## ordered Hg0.5Zn0.5S in R3m, rhombohedral
GGA-PBEsol results
calculated direct band gap: 0.354 eV

## Na2BaBe2F8 in R-3m, rhombohedral, in the Na2SrBe2F8 lattice
mBJ results
calculated direct band gap: 10.69 eV

## Pb5S2Se2Te in C2/m, -2.25% uniaxial strain along [010], other dimensions held
evGW0@r2SCAN results
calculated direct band gap: 0.664 eV

## LiBa4TaNb2O12 in I4/mmm, tetragonal
HSE06 results
calculated direct band gap: 4.188 eV

## rock-salt thallium chloride in Fm-3m, cubic, under biaxial strain of -2% in the (110) plane
DD-r2SCANH results
calculated direct band gap: 3.472 eV
experiment: unstrained TlCl (Pm-3m): smallest direct gap = 3.42 eV

## CO2 in Pa-3, at 3 GPa
HSE06+D3 results
calculated direct band gap: 8.863 eV
harmonic mean of the directional hole effective masses: 3.572 m_e

## InGaZnO4 (IGZO) in R3m, rhombohedral, under biaxial strain of +3% in the (11-20) plane
HSE06 results
calculated direct band gap: 2.641 eV
experiment: unstrained InGaZnO4 (R-3m): band gap = 3.27 eV (powder, optical gap)

## Cd2HgMgTe4 in Cm, monoclinic
r2SCANh results
calculated direct band gap: 1.413 eV

## SrPb2SnTe3S in Pm, monoclinic
vdW-DF2 results
calculated direct band gap: 1.066 eV

## CeNF in R-3m, rhombohedral, [1-100]–[0001] shear strain: +5.4%
HSE06 results
calculated direct band gap: 2.251 eV
strain energy: 9.545 meV/atom
shearing stress: 3.967 GPa

## orthorhombic cesium lead bromide, -1.5% (010) biaxial strain, out-of-plane dimension fixed
r²SCAN results
calculated direct band gap: 3.363 eV

## CS2 (carbon disulfide) in Cmce, orthorhombic
HSE06+D3 results
calculated direct band gap: 4.279 eV